Simulation summary

formula	symmetry	measured	functional	remark	E$_f$ [eV/atom]
TiCrC$_2$	R-3m, #166	-	PET-OMat-S (machine-learned potential)	-	-0.37
Ba$_2$AlAs	Amm2, #38	-	PBE	-	-0.64
ordered Al$_{0.5}$In$_{0.5}$P$_{0.5}$As$_{0.25}$Sb$_{0.25}$	Pm, #6	-	PBEsol	-	-0.23
Ge$_2$BiSb$_3$Te$_8$	Cm, #8	-	optB88-vdW	doubtful: it includes the strain energy of another functional's geometry	-0.01
TaVP$_2$	Imm2, #44	-	optB86b-vdW	doubtful: it includes the strain energy of another functional's geometry	-0.88
ZrO2	Pca21	ZrO2 (baddeleyite, P21/c): formation enthalpy -1100.6 kJ/mol (298 K)	r²SCAN	doubtful: it includes the strain energy of another functional's geometry	-3.78
Ni$_7$Ag	Fm-3m, #225	-	r²SCAN	doubtful: it includes the strain energy of another functional's geometry	0.17
PdBr2	R-3m	PdBr2 (P21/c): formation enthalpy -103.4 kJ/mol (298 K)	MACE-MPA-0 (machine-learned potential)	doubtful: it includes the strain energy of another functional's geometry	-0.37
Mn2Fe3	Immm	-	PET-OMat-S (machine-learned potential)	-	0.03
Li$_3$AlGa$_2$O$_6$	C2/m, #12	-	PBE+D3	-	-2.13
ThRu$_2$Ge$_2$	I4/mmm, #139	-	PBEsol	-	-0.71
Zn2SnGeN4	Pc	-	PBEsol	doubtful: it includes the strain energy of another functional's geometry	-0.16
Ti$_5$CN$_4$	Immm, #71	-	PBE	-	-1.59
RuMo$_2$IrSi$_8$	Cmmm, #65	-	PET-OMAD-S (machine-learned potential)	-	-0.30
ordered ZnS$_{0.8}$Te$_{0.2}$	I-4m2, #119	-	PET-OMat-S+D3(BJ) (machine-learned potential)	-	-0.74
TiMoN$_2$	P-3m1, #164	-	PBEsol	-	-1.20
Mn$_3$Co$_3$Si$_2$	R-3m, #166	-	optB86b-vdW	doubtful: it includes the strain energy of another functional's geometry	-0.26
wulfenite (lead(II) molybdate)	I4$_1$/a, #88	formation enthalpy -1.817 eV/atom (wulfenite, 298.15 K)	r²SCAN	doubtful: it includes the strain energy of another functional's geometry	-2.02
ScNbSi2	Pmn21	-	MS2	doubtful: it includes the strain energy of another functional's geometry	-0.66
Ni5PtSi3	Amm2	-	MACE-MPA-0 (machine-learned potential)	doubtful: it relaxed to a cell whose proportions differ from the given one's by over 8%	-0.53
BaSrNbTiO$_6$	P4/nmm, #129	-	r²SCAN	-	-3.28
PdNiTe$_4$	C2/m, #12	-	PBEsol	doubtful: it includes the strain energy of another functional's geometry	-0.30
ilmenite-type nickel titanium oxide	-	formation enthalpy -1202 kJ/mol (298 K, Kubaschewski's thermochemical tables)	PBE	-	-2.07
ordered Ta$_{0.5}$Nb$_{0.5}$C	C2/m, #12	-	PET-OMAD-S (machine-learned potential)	-	-0.66
FePd2Co3Ni3	P31m	-	PET-OMat-S (machine-learned potential)	-	0.03
ordered Na$_{0.5}$Li$_{0.5}$Ta$_{0.5}$Nb$_{0.5}$O$_3$	R3, #146	-	SCAN	doubtful: it includes the strain energy of another functional's geometry	-2.81
Mg2ZnHgSTe3	Pmm2	-	PBEsol	-	-0.61
ordered In$_{0.4}$Al$_{0.2}$Ga$_{0.4}$As$_{0.8}$Sb$_{0.2}$	Cm, #8	-	r2SCAN+D3(BJ)	doubtful: it includes the strain energy of another functional's geometry	-0.38
Pd$_5$Pt$_3$Se$_8$	P1, #1	-	LDA	doubtful: it includes the strain energy of another functional's geometry	-0.30
Ge$_4$O$_2$SeTe	Pm, #6	-	r2SCAN+rVV10	-	-0.52
HfPtS$_4$	P2/m, #10	-	PET-MAD-S 1.6+D3(BJ) (machine-learned potential)	-	-1.12
TiGe$_2$SiO$_8$	Pmmn, #59	-	SCAN	doubtful: it includes the strain energy of another functional's geometry	-2.48